1. As4P3Cl3 (Pc): PBE+D3(BJ) volume 23.8 Å³/atom
2. tetragonal PbTiO3, under biaxial strain of -3% in the (001) plane: SCAN volume 13.1 Å³/atom [measured: unstrained PbTiO3 (P4mm): volume = 12.67 Å³/atom (158 K, diffraction)]